crystal & symmetry & system & functional & remark & atomic volume [Å^3/atom] & expt. \\
\hline
SrSc2ZrO6 & R32 & - & GGA-PBE & - & 13.0 & - \\
MnAg & Pm-3m & - & SevenNet-0 (machine-learned potential) & not the ground state & 16.9 & - \\
W3MoS8 & Imm2 & -1.5% uniaxial strain along [100] & GFN1-xTB (tight binding) & - & 17.0 & - \\
HgInGaTe4 & I-4 & +2.25% biaxial strain in the (001) plane & PET-OMAD-S (machine-learned potential) & - & 33.8 & - \\
Nb4C3 & R-3m & -1% uniaxial strain along [11-20] & GGA-PBEsol & doubtful: the cells may differ in a second way, such as a distortion that only some of them made, so their differences needn't come from the stated change & 12.2 & - \\
Mg8S5Se3 & P3m1 & - & GGA-PBEsol & - & 23.9 & - \\
HfAl & P-6m2 & - & PET-OMat-S (machine-learned potential) & - & 19.6 & - \\
InGa2Al3As6 & Pm & - & LDA & - & 23.3 & - \\
MoWS2Se2 & P-6m2 & - & PBE+D3(BJ) & - & 18.5 & - \\
ordered ZnS0.5Se0.5 & P3m1 & +1% (11-20) biaxial strain & Stillinger-Weber (force field) & - & 21.6 & - \\
TiPdSi2 & Pmc2_1 & - & GGA-PBEsol & - & 14.5 & - \\
GaAlAsSb & P3m1 & - & rVV10 & - & 27.5 & - \\
In2GaAlSb4 & P-4m2 & -1.2% biaxial strain in the (001) plane & MACE-MPA-0 (machine-learned potential) & - & 32.5 & - \\
HfSi3C2Ge2 & P3m1 & at 12 GPa & PET-OMAD-S (machine-learned potential) & - & 13.6 & - \\
V3Mn3Sn2 & Pm & at 2.5 GPa & LDA & doubtful & 13.5 & - \\
Ba3MgNb2O9 & P-3m1 & - & GGA-PBE & - & 14.0 & volume = 13.65 Å³/atom (diffraction) \\
FeCr2S4 & Fd-3m & uniaxially strained by -1.2% along [110] & SevenNet-0 (machine-learned potential) & - & 16.6 & unstrained FeCr2S4 (Fd-3m): volume = 17.85 Å³/atom (diffraction) \\
zinc-blende AlSb & - & - & LDA & - & 28.8 & volume = 28.86 Å³/atom (diffraction) \\
Fe3SeTe2 & P4mm & -1.5% uniaxial strain along [100] & PBE+D3(BJ) & - & 19.2 & - \\
SnCSi6 & R3m & - & GFN1-xTB (tight binding) & - & 19.8 & - \\
ordered CdS0.5Te0.5 & P3m1 & uniaxially strained by +1% along [11-20] & PET-OMAD-S+D3(BJ) (machine-learned potential) & - & 28.3 & - \\
ordered In0.5Ga0.5P & P3m1 & - & SevenNet-l3i5+D3(BJ) (machine-learned potential) & - & 22.8 & - \\
ScGe & Cmcm & - & GGA-PBE & - & 19.3 & - \\
ordered Cd0.5Zn0.5O & P-4m2 & - & GGA-PBEsol & - & 13.9 & - \\